Calculated properties

## Bi4S2TeSeCl4 (space group Cm, monoclinic)
rev-vdW-DF2 results
orientationally averaged effective hole mass (harmonic average): 1.094 m_e

## tellurium dioxide (space group Ima2, orthorhombic), sheared by +4.5% between the [001] and [100] axes
r2SCAN results
remark: doubtful
orientationally averaged effective hole mass (harmonic average): 2.245 m_e

## fcc Ar (space group Fm-3m)
HSE06+D3 results
remark: doubtful: two programs disagree under rVV10
orientationally averaged effective hole mass (harmonic average): 3.528 m_e

## zirconium trisulfide (space group Cmcm, orthorhombic), under uniaxial strain of +1.5% in the [001] direction
rev-vdW-DF2 results
orientationally averaged effective hole mass (harmonic average): 1.872 m_e
strain energy per atom: 1.901 meV per atom
axial stress under uniaxial loading (tensile positive): 1.988 GPa
experiment: unstrained ZrS3 (P21/m): hole mass 0.49 m_e (along a, nano-ARPES)

## Cs2TlCl5 (space group I4mm)
WC results
orientationally averaged effective hole mass (harmonic average): 2.493 m_e

## K2CdGeSe3S (space group Cmm2, orthorhombic)
PBEsol results
remark: doubtful
orientationally averaged effective hole mass (harmonic average): 0.752 m_e

## Ag2CdSiSSe3 (space group Cm, monoclinic)
WC results
orientationally averaged effective hole mass (harmonic average): 0.661 m_e

## Cs2CdGeO4 (space group I-4, tetragonal)
PBEsol results
remark: doubtful
orientationally averaged effective hole mass (harmonic average): 2.668 m_e

## C2H6N4Se2 (space group P21/c, monoclinic), pressure: 3 GPa
rVV10 results
remark: doubtful: two programs disagree under rVV10
orientationally averaged effective hole mass (harmonic average): 1.252 m_e

## C4H6I2N2Zn (space group Cmcm, orthorhombic)
HSE06+D3(BJ) results
remark: doubtful
orientationally averaged effective hole mass (harmonic average): 1.177 m_e

## MoH3F3 (space group R3m, rhombohedral), pressure: 4 GPa
r²SCAN+rVV10 results
orientationally averaged effective hole mass (harmonic average): 1.554 m_e

## CsCrS2O8 (space group P-3)
HSE06 results
remark: doubtful
orientationally averaged effective hole mass (harmonic average): 5.641 m_e

## NaScTi2O6 (space group R3, rhombohedral)
HSE06 results
remark: doubtful
orientationally averaged effective hole mass (harmonic average): 2.556 m_e

## C7H7NO2S4 (space group P21/c, monoclinic), pressure: 1 GPa
r²SCAN+D3(BJ) results
remark: doubtful
orientationally averaged effective hole mass (harmonic average): 4.649 m_e

## hemusite (Cu6SnMoS8)
r2SCAN results
orientationally averaged effective hole mass (harmonic average): 0.521 m_e

## C2P4O4Se3 (space group C2/c, monoclinic)
r²SCAN+D3(BJ) results
remark: doubtful
orientationally averaged effective hole mass (harmonic average): 1.056 m_e

## Na3Ba3Sb2Bi (space group P-62m)
MVS results
orientationally averaged effective hole mass (harmonic average): 0.346 m_e

## LiCuAlGaSe4 (space group Aem2, orthorhombic)
r2SCAN results
remark: doubtful
orientationally averaged effective hole mass (harmonic average): 0.673 m_e

## 3R-molybdenum diselenide (space group R3m, rhombohedral), under uniaxial strain of -1% in the [0001] direction
LAK results
orientationally averaged effective hole mass (harmonic average): 0.904 m_e
experiment: MoSe2 (phase not stated): hole mass 0.67 m_e (monolayer, spin-resolved, lighter of two spin-split valence bands)

## C12H12S4 (space group P21/c), at 6 GPa
optB88-vdW results
orientationally averaged effective hole mass (harmonic average): 0.606 m_e

## Hg2Sn2S3Te (space group Cm)
r2SCAN results
remark: doubtful: the gap is so narrow that the bands may be inverted
orientationally averaged effective hole mass (harmonic average): 0.463 m_e

## Nb3VS10 (space group Pm, monoclinic)
r2SCAN results
orientationally averaged effective hole mass (harmonic average): 1.515 m_e

## CaC4O4 (space group I41/amd), -0.8% uniaxial strain along [100]
LAK results
remark: doubtful
orientationally averaged effective hole mass (harmonic average): 3.112 m_e

## BaCaMo2O8 (space group I-4)
r2SCAN results
remark: doubtful
orientationally averaged effective hole mass (harmonic average): 2.553 m_e